First-principles data

Pb$_{3}$SnO (space group Pm$\bar{3}$m, no. 221) | DFT-LDA | bulk modulus B 67 GPa
Bi$_{3}$InSe$_{6}$ (space group Cmc2$_{1}$, no. 36), (100) surface, 11.5 Å thick | HSE | computed electronic band gap 2.09 eV; vs experiment: Bi1.5In0.5Se3 (alloy, R-3m): band gap = 0.6 eV (film, optical)
W$_{2}$Cr$_{2}$CN$_{3}$ (space group P$\bar{6}$m2, no. 187), substitutional B on the C site (B$_\text{C}$), substituted fraction x = 1/4 | r²SCAN | density of states within about 0.4 eV of the Fermi energy 0.527 states/eV per atom
NiPd$_{3}$Pt$_{4}$Bi$_{8}$ (space group P$\bar{3}$m1, no. 164) | GGA-PBEsol | V/N 22.0 Å³ per atom